Simulation summary

Ba$_{2}$NbO$_{6}$Ti [P4/mmm]
functional: DFT (PBEsol)
unit-cell parameter a: 4.034 Å
c lattice constant: 8.056 Å

HfCoNiSi2 [I-4m2]
functional: DFT (PBE)
unit-cell parameter a: 3.737 Å
c lattice constant: 9.706 Å
theoretical density: 8.629 g cm⁻³
average nearest-neighbor distance ⟨d$_{NN}$⟩: 2.383 Å
shortest interatomic distance d$_{min}$: 2.258 Å

AlGa$_{3}$O$_{8}$Zn$_{2}$ [R$\bar{3}$m]
functional: DFT (PBEsol)
unit-cell parameter a: 5.878 Å
c lattice constant: 14.28 Å

CoFeMn [I4mm]
functional: DFT (PBEsol)
unit-cell parameter a: 2.781 Å
c lattice constant: 8.466 Å
theoretical density: 8.607 g cm⁻³
average nearest-neighbor distance ⟨d$_{NN}$⟩: 2.414 Å
shortest interatomic distance d$_{min}$: 2.409 Å

AlAs$_{4}$GaIn$_{2}$ [Pmm2], Sn on the Ga site, 1 in every 4 substituted
functional: DFT-LDA
unit-cell parameter a: 4.151 Å
length of lattice vector b: 8.283 Å
c lattice constant: 5.862 Å
average distance from the dopant site to its 4 nearest neighbors: 2.649 Å
relative change in volume per atom: 2.226 %

AsPSiZn, thin (11$\bar{2}$0)-oriented layer, ≈8-Å-thick layer, indices in the ordered crystal's lattice basis
functional: DFT (PBE)
unit-cell parameter a: 6.751 Å
length of lattice vector b: 6.841 Å
average nearest-neighbor distance ⟨d$_{NN}$⟩: 2.321 Å
vertical height h between the lowest and highest atoms: 6.829 Å

willemite-II N$_{4}$Si$_{3}$, C on the N site, 1 in every 16 substituted
functional: DFT (PBEsol)
unit-cell parameter a: 6.483 Å
average distance from the dopant site to its 3 nearest neighbors: 1.823 Å
relative change in volume per atom: 1.180 %

CGeSeZn [I2$_{1}$2$_{1}$2$_{1}$], Ga on the Ge site, 25% Ga-doped, at a (100) biaxial strain of +3% (ordered structure's axes)
functional: DFT (PBEsol)
unit-cell parameter a: 4.748 Å
length of lattice vector b: 5.256 Å
c lattice constant: 10.92 Å
relative change in volume per atom: -0.004 %

BaPd2SbBi [Pmm2]
functional: DFT (PBE)
unit-cell parameter a: 4.869 Å
length of lattice vector b: 4.878 Å
c lattice constant: 10.97 Å
theoretical density: 8.681 g cm⁻³
average nearest-neighbor distance ⟨d$_{NN}$⟩: 2.927 Å
shortest interatomic distance d$_{min}$: 2.714 Å

WC-type NNb, Sn on the Nb site, biaxial ε$_{∥}$ = +0.75% on (0001), 25% Sn
functional: DFT (PBEsol)
unit-cell parameter a: 2.956 Å
c lattice constant: 2.954 Å
average distance from the dopant site to its 6 nearest neighbors: 2.329 Å
relative change in volume per atom: 3.731 %

GeSi$_{2}$ [Pm], Ga on the Si site (site 6 of 8), 12.5% Ga doping
functional: DFT (PBE)
unit-cell parameter a: 6.855 Å
length of lattice vector b: 3.939 Å
c lattice constant: 9.737 Å
average distance from the dopant site to its 4 nearest neighbors: 2.464 Å
relative change in volume per atom: 1.724 %

MnN$_{2}$O$_{6}$ [Pa$\bar{3}$], Cr on the Mn site, 1 in every 4 substituted
functional: DFT (PBEsol)
unit-cell parameter a: 7.561 Å
average distance from the dopant site to its 6 nearest neighbors: 1.973 Å
relative change in volume per atom: -3.255 %

HfSTe$_{3}$W [P3m1]
functional: rev-vdW-DF2
unit-cell parameter a: 3.604 Å
c lattice constant: 13.65 Å

CrCuSe$_{2}$ [R3m]
functional: DFT-LDA
unit-cell parameter a: 3.638 Å
c lattice constant: 18.57 Å
theoretical density: 6.399 g cm⁻³
average nearest-neighbor distance ⟨d$_{NN}$⟩: 2.358 Å
shortest interatomic distance d$_{min}$: 2.286 Å
experimental value: a = 3.669, c = 19.4 Å

Si$_{3}$Sn [P$\bar{4}$m2]
functional: DFT (PBE)
unit-cell parameter a: 4.059 Å
c lattice constant: 5.795 Å

Ga2SeS [R3m]
functional: PBE+D3(BJ)
unit-cell parameter a: 3.694 Å
c lattice constant: 23.40 Å
theoretical density: 4.512 g cm⁻³
average nearest-neighbor distance ⟨d$_{NN}$⟩: 2.418 Å
mean interlayer distance: 7.801 Å

MgMo$_{2}$O$_{10}$P$_{2}$ [P1]
functional: DFT (PBE)
unit-cell parameter a: 5.346 Å
length of lattice vector b: 5.531 Å
c lattice constant: 7.310 Å

B$_{2}$CoFe [I$\bar{4}$m2], Cu on the Co site, 12.5% Cu doping
functional: DFT (PBEsol)
unit-cell parameter a: 2.912 Å
c lattice constant: 14.58 Å
average distance from the dopant site to its 7 nearest neighbors: 2.178 Å
relative change in volume per atom: 0.359 %

AuSb2 [Pa-3], Pt substituting for Au, 1 in 8
functional: DFT (r2SCAN)
unit-cell parameter a: 6.708 Å
average distance from the dopant site to its 6 nearest neighbors: 2.715 Å
relative change in volume per atom: -1.261 %

cubic perovskite O$_{3}$SrTa
functional: DFT (r2SCAN)
unit-cell parameter a: 4.031 Å
experimental value: O3SrTa (Pm-3m): a = 4.05 Å (film, 74 nm, FFT of cross-sectional TEM image)

Be$_{2}$CoMn [Fm$\bar{3}$m]
functional: DFT (PBEsol)
unit-cell parameter a: 5.248 Å
theoretical density: 6.062 g cm⁻³
average nearest-neighbor distance ⟨d$_{NN}$⟩: 2.272 Å
shortest interatomic distance d$_{min}$: 2.272 Å

AlN$_{3}$ScY [P3m1], Zn on the Y site, 1 in every 4 substituted
functional: DFT-LDA
unit-cell parameter a: 3.113 Å
c lattice constant: 7.655 Å
average distance from the dopant site to its 6 nearest neighbors: 2.316 Å
relative change in volume per atom: -2.715 %

Al$_{3}$Ga$_{2}$InN$_{6}$ [P3m1]
functional: DFT (PBEsol)
unit-cell parameter a: 3.200 Å
c lattice constant: 15.63 Å

GaInTe$_{2}$, Zn on the Ga site in a sheet, 1 in every 9 substituted
functional: DFT (PBEsol)
unit-cell parameter a: 4.183 Å
vertical height h between the lowest and highest atoms: 5.307 Å
average distance from the dopant site to its 4 nearest neighbors: 2.637 Å
per-atom area change ΔA/A$_{0}$: 0.845 %

Hf$_{4}$N$_{5}$Zr [Immm]
functional: DFT (r2SCAN)
unit-cell parameter a: 3.199 Å
length of lattice vector b: 4.527 Å
c lattice constant: 16.02 Å
theoretical density: 12.53 g cm⁻³
average nearest-neighbor distance ⟨d$_{NN}$⟩: 2.244 Å
average bond length from N to its 6 closest atoms: 2.264 Å

Ge$_{4}$Pb$_{3}$Si [P$\bar{4}$3m]
functional: DFT (PBE)
unit-cell parameter a: 6.225 Å
theoretical density: 6.472 g cm⁻³
average nearest-neighbor distance ⟨d$_{NN}$⟩: 2.599 Å
average bond length from Pb to its 4 closest atoms: 2.768 Å

GeMgO$_{3}$ ilmenite
functional: DFT-LDA
unit-cell parameter a: 4.919 Å
c lattice constant: 13.60 Å
theoretical density: 5.065 g cm⁻³
average nearest-neighbor distance ⟨d$_{NN}$⟩: 1.887 Å
average bond length from Ge to its 6 closest atoms: 1.901 Å
experimental value: a = 4.937, c = 13.741 Å (298 K, X-ray powder diffraction), density 4.97 g/cm³ (ilmenite)

BiNa$_{3}$O$_{4}$ [I$\bar{4}$2m]
functional: DFT (r2SCAN)
unit-cell parameter a: 5.158 Å
c lattice constant: 10.12 Å
theoretical density: 4.216 g cm⁻³
average nearest-neighbor distance ⟨d$_{NN}$⟩: 2.115 Å
shortest interatomic distance d$_{min}$: 2.004 Å

N$_{3}$Ti$_{2}$Zr [I4/mmm], Sn on the Ti site, 1 in every 10 substituted
functional: DFT (PBEsol)
unit-cell parameter a: 3.105 Å
c lattice constant: 13.10 Å
average distance from the dopant site to its 6 nearest neighbors: 2.206 Å
relative change in volume per atom: 2.276 %

C54 TiSi2 [Fddd], Hf substituting for Ti, 1 in 12
functional: DFT (PBE)
unit-cell parameter a: 4.825 Å
length of lattice vector b: 8.292 Å
c lattice constant: 8.603 Å
average distance from the dopant site to its 10 nearest neighbors: 2.741 Å
relative change in volume per atom: 1.302 %

Pb$_{4}$S$_{3}$Se [R$\bar{3}$m], Br on the S site (site 2 of 2), 1 in every 12 substituted
functional: DFT (PBE)
unit-cell parameter a: 4.309 Å
c lattice constant: 42.18 Å
average distance from the dopant site to its 6 nearest neighbors: 3.191 Å
relative change in volume per atom: 1.595 %

CHfZr [Pmn2$_{1}$], Y on the Hf site, 1 in every 8 substituted
functional: DFT (r2SCAN)
unit-cell parameter a: 3.402 Å
length of lattice vector b: 5.487 Å
c lattice constant: 5.489 Å
average distance from the dopant site to its 3 nearest neighbors: 2.424 Å
relative change in volume per atom: 1.766 %